Calculated properties

Crystal & Space group & Case & Theory & Computed bandgap energy [eV] & lab value \\
\hline
HfTi3N4 & R-3m & - & DFT (PBEsol) & 0.00 & - \\
AlNbO4 & Pbcn & - & PBE0 & 5.01 & - \\
ordered Hf0.75Zr0.25O2 & P1 & +1% biaxial strain in the (001) plane & PBE0@PBE & 6.77 & - \\
ordered Hf0.25Ti0.75O2 & Cmmm & +1.5% uniaxial strain along [010], other dimensions held & DFT (PBEsol) & 1.94 & - \\
PtCoSi2 & Pmc21 & - & DFT (PBEsol) & 0.00 & - \\
CaHg2P2 & I4/mmm & - & DFT-LDA & 0.00 & - \\
AgPbAs & P42/mmc & at 1.5 GPa & revPBE & 0.00 & - \\
ZrO2 & P42/nmc & - & HSE06 hybrid DFT & 5.68 & band gap 5.8 eV (tetragonal) \\
vacancy-ordered double perovskite Cs2SnCl6 & Fm-3m & - & PBE+D3(BJ) & 2.59 & optical gap 4.4 eV (cubic vacancy-ordered perovskite, powder, optical absorption) \\
IrPdGe2 & Pmc21 & - & DFT (PBEsol) & 0.00 & - \\
La2OSe2 & P21/c & - & DFT (PBE) & 2.07 & - \\
ordered In0.75Al0.25As & Pmm2 & on the lattice of In3AlP4 & PBE+D3 & 0.55 & - \\
ZnSiN2 & R3m & +1.6% biaxial strain in the (0001) plane & GW (G0W0 from PBE) & 1.75 & - \\
Sn5ZnO6 & Pmm2 & +2% uniaxial strain along [010] & DFT-LDA & 0.29 & - \\
ordered Ge0.5Si0.5O2 & C2 & - & r2SCAN meta-GGA & 4.71 & - \\
In2GaAlN4 & P3m1 & - & HSE06@PBE & 1.35 & - \\
TlInSeTe & Ima2 & - & HSE06@PBE & 0.73 & - \\
ordered Ga0.75Al0.25N & P-43m & +0.5% uniaxial strain along [111] & DFT (PBEsol) & 2.28 & Ga0.75Al0.25N (alloy, P63mc): band gap 3.95 eV (film, 106 nm, 300 K, spectroscopic ellipsometry) \\
stishovite (SiO2) & P42/mnm & +3.6% shear strain between [001] and [100] & GW (G0W0 from PBE) & 7.51 & unstrained SiO2 (P42/mnm): optical gap 8.75 eV (single crystal, 290 K, optical absorption threshold) \\
ZnSnO2 & P4mm & at 4 GPa & HSE06@PBE & 1.36 & - \\
Heusler LiAg2In & - & +2% uniaxial strain along [111], other dimensions held & r2SCAN meta-GGA & 0.00 & - \\
ordered InP0.5As0.5 & P-4m2 & +2.25% shear strain between [001] and [100] & r2SCAN meta-GGA & 0.46 & - \\
InGaP2 & Pmn21 & -2.25% biaxial strain in the (001) plane, other dimensions held & DFT (PBEsol) & 0.95 & unstrained InGaP2 (alloy, F-43m): band gap 1.9 eV (295 K) \\
CdHg2ZnS4 & Amm2 & - & PBE0 & 2.08 & - \\
Cs2Ge2Br3I3 & Pmmm & on the lattice of Cs2Sn2Br3I3 & HSE06 hybrid DFT & 1.54 & - \\
LiAgF2 & R-3m & -1% uniaxial strain along [1-100] & PBE0@PBE & 3.94 & - \\
Sn2SrTi3O9 & Cmmm & at 4 GPa & PW91 & 1.16 & - \\
AlTaO4 & I41/a & - & HSE06@PBE & 5.53 & - \\
cubic Rb3Bi & Fm-3m & +1.5% uniaxial strain along [111], other dimensions held & r2SCAN meta-GGA & 0.50 & - \\
β-GaS & P63/mmc & +3% biaxial strain in the (0001) plane & LDA (VWN) & 0.73 & unstrained GaS (P63/mmc): band gap 2.5 eV \\
In2GaAlSe6 & R3 & -1.5% uniaxial strain along [11-20], other dimensions held & DFT (PBE) & 0.00 & - \\
wurtzite InP & P63mc & - & DFT (PBE) & 0.50 & InP (P63mc): band gap 1.42 eV (nanostructure, 300 K, photoluminescence) \\